Computed values

crystal  symmetry  case  method  remark  result  experimental value
rhombohedral NbSiC2  R3m, No. 160  -  DFT (PBEsol)  -  ΔEf 0.12 eV atom⁻¹  -
hexagonal NbWTe4  P-6m2, No. 187  -  rev-vdW-DF2  -  density of states N(E) averaged over approximately EF ± 0.2 eV 0.583 states/eV per atom  -
In2Al3SbAs4  Cm  -  MACE-MPA-0 (machine-learned potential)  without LO-TO splitting  top zone-centre optical mode 333 cm-1  -
Nb2SnC MAX phase  P6_3/mmc, No. 194  -  DFT (PBEsol)  -  c33 279.6 GPa; c44 110.6 GPa  -
cubic Ba4TeSe3  Pm-3m, No. 221  -  DFT (PBE)  -  volumetric mass density 4.886 g cm⁻³; mean nearest-neighbour distance 3.386 Å; lattice parameter a 6.772 Å; mean Te-site bond distance (CN = 6) 3.386 Å  -
trigonal W2S3Se  P3m1, No. 156  +1% uniaxial strain along [11-20]  PBE+D3(BJ)  -  mean lateral strain ε_lat -0.168 %  -
orthorhombic HfTi3O8  Cmmm, No. 65  +1.5% biaxial strain in the (010) plane  CHGNet 0.3.0 (machine-learned potential)  -  atomic volume 11.4 Å³ per atom  -
rock-salt LaSb  -  -  DFT (PBEsol)  -  density of states N(E) averaged over approximately EF ± 0.2 eV 0.151 states/eV per atom; mean magnitude of the group velocity on the Fermi surface 5.108 10⁵ m/s  -
tetragonal RuSn2  P4_2/mnm, No. 136  -  DFT (PBEsol)  -  atomic volume 23.4 Å³ per atom  RuSn2 (I4/mcm): volume 19.37 Å³/atom (diffraction)
Na2LiAs3S6  P2/m  -  DFT (PBE)  -  mean As-site bond distance (CN = 6) 2.652 Å  -
orthorhombic GaAl2B2As5  Imm2, No. 44  -  DFT (LDA)  -  ΔEf -0.11 eV atom⁻¹  -
rhombohedral PtNiS2  R3m, No. 160  -  DFT (LDA)  -  atomic volume 15.4 Å³ per atom  -